{"compound": "orthorhombic ordered Ge₀.₀₆₂₅Si₀.₉₃₇₅", "space_group": "Amm2", "system": "B_Si (site 10 of 11), 1/30 substitution", "method": "DFT (PBEsol)", "substitutional energy [eV]": 0.8}
{"compound": "tetragonal ScTaO₄", "space_group": "I-4m2", "system": "(100)-oriented surface, 7.8 Å slab", "method": "DFT (PBE)", "VBM depth below vacuum [eV]": 7.1}
{"compound": "m-ZrO₂", "system": "(010)-oriented surface, 7.8 Å slab", "measured": "ZrO2 (monoclinic, P21/c): mean surface energy = 2.9 J/m² (surface enthalpy, hydrated surface, averaged over facets, calorimetry on nanoparticles)", "method": "DFT (r2SCAN)", "surface energy per unit area [J m⁻²]": 2.6}
{"compound": "hexagonal TaSe₂", "space_group": "P6₃/mmc", "system": "two-dimensional crystal, 1-layer", "measured": "TaSe2 (P63/mmc): work function = 5.5 eV (film, 4 layers, in-situ ultraviolet photoemission)", "method": "DFT (r2SCAN)", "vacuum work function [eV]": 5.5}